Computed values

Mg5ZnO6 (space group P-3m1), +2.25% biaxial strain in the (0001) plane by HSE06 hybrid DFT => computed band-gap energy 5.1 eV
Sc₄As₃S (space group #65), (001)-plane biaxial strain: +2%, cell clamped out of plane by DFT-LDA => computed band-gap energy 0.0 eV
Na2PbSnCl6 (space group R3), -3% uniaxial strain along [0001] by PBE0 => computed band-gap energy 5.0 eV
NaClF (space group #139) by HSE06 hybrid DFT => computed band-gap energy 3.4 eV
LiTlZrF6 (space group P312) by HSE06 hybrid DFT => computed band-gap energy 6.7 eV
NbNi₂Cu (space group #123) by DFT (PBEsol) => computed band-gap energy 0.0 eV
CsYS₂ (space group #166) by HSE06 hybrid DFT => computed band-gap energy 3.1 eV
fcc Cu, uniaxial strain ε = +2% along [001] by HISS => computed band-gap energy 0.0 eV [experiment: unstrained Cu (Fm-3m): band gap 0 eV (a metal, no gap)]
Mn₃PtC (space group #115) by HSE06 hybrid DFT (remark: doubtful) => computed band-gap energy 0.0 eV
Mo4Pt (space group R-3m) by r2SCAN meta-GGA => computed band-gap energy 0.0 eV
Al2B3N5 (space group Imm2), +2% biaxial strain in the (001) plane, other dimensions held by PBEsol+D3(BJ) => computed band-gap energy 3.0 eV
Pb₃Sn₂S₃Se₂ (space group #160) by rSCAN (remark: doubtful: the cell's symmetry or starting geometry may have kept it from a lower structure) => computed band-gap energy 0.2 eV
MgCd2HgTe4 (space group Pm), at 6 GPa by r2SCAN meta-GGA => computed band-gap energy 1.1 eV
GeSiC₂ (space group #160), shear strain of +1.2% between the [11̄00] and [0001] directions by HSE06 hybrid DFT => computed band-gap energy 1.0 eV
MgPtCu₄ (space group #216) by HSEsol+SOC => computed band-gap energy 0.0 eV
AuGaS2 (space group R-3m), on the lattice of AuAlS2 by DFT (PBEsol) => computed band-gap energy 0.4 eV
tetragonal PbTiO₃ (space group #99) by rev-vdW-DF2 => computed band-gap energy 1.8 eV
Mo₂PtB₂ (space group #71), lattice fixed to that of Mo₂CoB₂ by DFT (PBEsol) => computed band-gap energy 0.0 eV
CaRuCdH₆ (space group #8) by MVS => computed band-gap energy 2.9 eV
Ta₂SbAsO₁₀ (space group #81) by HSE06 hybrid DFT => computed band-gap energy 4.3 eV
CaMoSe₄ (space group #88) by HSE06 hybrid DFT => computed band-gap energy 0.7 eV
Bi₄As₂Se₃S (space group #8) by SOGGA11 => computed band-gap energy 0.0 eV
Ru₂Al₃ (space group #139), uniaxially strained by +2% along [100], zero transverse strain by HSE06 hybrid DFT => computed band-gap energy 0.0 eV
TaVTi₄Ga₂ (space group #139), +1% isotropic strain within the (001) plane by PBEsol+DMFT => computed band-gap energy 0.0 eV
Sc₄Au₃In (space group #166), -1% isotropic strain within the (101̄0) plane by HSE06 hybrid DFT => computed band-gap energy 0.0 eV
SrMg₂TeO₆ (space group #148) by optB88-vdW => computed band-gap energy 3.1 eV
ZrCoBi (space group F-43m), +2% uniaxial strain along [110] by HSE06 hybrid DFT => computed band-gap energy 1.2 eV
ZrSnO₄ (space group #88) by r2SCAN+D3(BJ) => computed band-gap energy 4.0 eV
Ba₄Hf₃SnO₁₂ (space group #123) by HSE06 hybrid DFT => computed band-gap energy 4.4 eV
AlB4N5 (space group I-4), at 8 GPa by DD-RSH-CAM => computed band-gap energy 6.2 eV
RuPt2Au (space group P4/mmm) by HISS => computed band-gap energy 0.0 eV
SnPtS₂Se₂ (space group #164), -2% isotropic strain within the (0001) plane by r2SCAN+D3(BJ) => computed band-gap energy 0.6 eV